Calculated properties

Task: estimate the r2SCAN+rVV10 result for trigonal Ca3TeSe2 (space group P-3m1).
Answer: bulk modulus K 49 GPa

Task: estimate the r2SCAN result for orthorhombic K2SrBr4 (space group Pbam).
Answer: modulus of elasticity in shear 7 GPa and Young's modulus 19 GPa

Q: What does r2SCAN give for the (110) surface of orthorhombic MgCd2ZnO4 (space group Imma)?
A: The surface energy per unit area is 0.8 J/m².

Q: What does r2SCAN+rVV10 give for monoclinic Cs2WO(O2)F4 (space group Cc)?
A: The hole polaron level depth (ε_pol − E_VBM) is 2.78 eV and the energy gain upon hole self-trapping is 1.28 eV.

Task: estimate the r2SCAN result for cubic LiCu3HfS4 (space group P-43m).
Answer: V/N 19 Å³ per atom

Task: estimate the r2SCAN result for Ba2HfZrN4 (space group Pmma).
Answer: net spin moment 0.0 μB/atom

Task: estimate the r2SCAN result for hexagonal Hf5Ge3 (space group P63/mcm).
Answer: enthalpy of formation -0.7 eV per atom

Q: What does r2SCAN give for Ag3Mg2TaO6 (space group P63/mcm)?
A: The bulk modulus K is 126 GPa.

Task: estimate the r2SCAN result for monoclinic Hf3Ti3C2N3 (space group P21/m).
Answer: theoretical band gap 0.0 eV

Task: estimate the r2SCAN result for cubic potassium metaantimonate (space group Pm-3m).
Answer: calculated density 5.57 g/cm3, E_coh per atom 4.08 eV per atom and D(EF) 0.035 per eV per atom

Q: What does r2SCAN give for triclinic VP2O7 (space group P-1)?
A: The V/N is 13 Å³ per atom.
When it is measured, the volume is 13.61 Å³/atom (293 K, diffraction).

Task: estimate the HSE06 result for tetragonal La2HgO2Te2 (space group P42/nmc).
Answer: net spin moment 0.0 μB/atom